First-principles data

compound & space group & case & measured & functional & remark & result \\
\hline
TlFeO₃ & R3̄c, rhombohedral & -3% biaxial strain in the (10-10) plane & - & DFT-PBE & - & calculated band gap 0.0 eV \\
Sb2NAs & P-4m2 & - & - & DFT-PBE & - & formation energy 0.6 eV per atom \\
GaIn$_2$K & F$\bar{4}$3m & - & - & PET-MAD-S 1.6 (machine-learned potential) & - & elastic constant C11 35.17 GPa; elastic constant C12 22.93 GPa; elastic constant C44 -11.77 GPa \\
Pt$_4$MoW$_6$Nb & Pm & - & - & DFT-PBEsol & - & calculated band gap 0.0 eV \\
PbVO3 & P4mm & +2.25% biaxial strain in the (001) plane, other dimensions held & - & DFT-PBE & - & calculated band gap 0.5 eV \\
BiSbSeTe$_2$ & - & 2D sheet, -3% uniaxial strain along a shortest lattice vector & - & DFT-PBE & - & electron affinity 4.2 eV \\
ilmenite-type magnesium metastannate & R$\bar{3}$ & - & - & PBEsol0 & - & calculated smallest direct gap 5.249 eV \\
In2SiO5 & Pnma & - & - & PBE+D4 & - & volume 14 Å³ per atom \\
β-sodium bisulfate & - & - & NaHSO4 (triclinic, P-1): formation enthalpy = -269.2 kcal/mol & MACE-MPA-0+D3(BJ) (machine-learned potential) & - & formation energy -1.8 eV per atom \\
TiSnSrBaO$_6$ & Pmmm & +1.5% uniaxial strain along [001] & - & DFT-PBEsol & - & energy relative to the unstrained cell 2.213 meV/atom; uniaxial stress, positive in tension 3.820 GPa \\
Mg$_8$SSe$_4$Te$_3$ & P3m1 & - & - & DFT-PBE & - & hole mass (harmonic mean over directions) 0.551 m_e \\
MoSSe & P$\bar{6}$m2 & - & - & MACE-MPA-0 (machine-learned potential) & doubtful: it includes the strain energy of another functional's geometry & formation energy -0.7 eV per atom \\
copper(I) vanadate & I$\bar{4}$2m & - & - & DFT-PBE & - & volume 12 Å³ per atom \\
CuCoNb & Imma & +1.6% biaxial strain in the (001) plane & - & PET-OMat-S (machine-learned potential) & - & energy relative to the unstrained cell 5.364 meV/atom; mean in-plane stress, positive in tension 3.907 GPa \\
SnSi3CGe3 & Cm & - & - & PET-MAD-S 1.6 (machine-learned potential) & - & shear modulus (Hill average) 52.77 GPa; Young's modulus (Hill average) 131.9 GPa; Poisson's ratio (Hill average) 0.250; Vickers hardness (empirical estimate) 7.968 GPa; longitudinal speed of sound in a polycrystal 5.859 km/s; transverse speed of sound in a polycrystal 3.383 km/s \\
Ni$_2$FeLi$_3$O$_6$ & C2/m & - & - & DFT-r2SCAN & - & largest spin moment on one atom 4.020 μB \\
SiPb & I-4m2 & - & - & WC & - & density of states within about 0.2 eV of the Fermi level 0.491 states/eV per atom; mean Fermi velocity 11.36 10⁵ m/s \\
BaCs & C2/m & +1% uniaxial strain along [010] & - & DFT (LDA) & - & density of states within about 0.2 eV of the Fermi level 1.446 states/eV per atom \\
NbCaO$_3$ & Pm$\bar{3}$m & at 20 GPa & - & PBEsol+SOC & - & density of states within about 0.2 eV of the Fermi level 0.212 states/eV per atom \\
skutterudite cobalt triantimonide & - & - & bulk modulus = 84 GPa (skutterudite) & PET-OMAD-S (machine-learned potential) & - & bulk modulus 88 GPa \\
SnLiSb & Cmc2$_1$ & on the lattice of LiZnSb & - & DFT-PBEsol & - & density of states within about 0.2 eV of the Fermi level 0.296 states/eV per atom \\
TiZrHf$_2$O$_8$ & Pmm2 & +2% biaxial strain in the (001) plane & - & DFT-r2SCAN & - & calculated band gap 3.7 eV \\
kesterite CZTSe & I$\bar{4}$ & -0.75% biaxial strain in the (001) plane & unstrained Cu2ZnSnSe4 (kesterite, I-4): band gap = 1.0 eV (approximate value) & PBE0 & - & calculated band gap 1.4 eV \\
palladium thiophosphate & P$\bar{3}$m1 & -1% biaxial strain in the (0001) plane & unstrained Pd3P2S8 (P-3m1): highest zone-centre phonon = 720 cm⁻¹ (Raman) & PBE+D3(BJ) & without LO-TO splitting & highest zone-center phonon 701 cm⁻¹ \\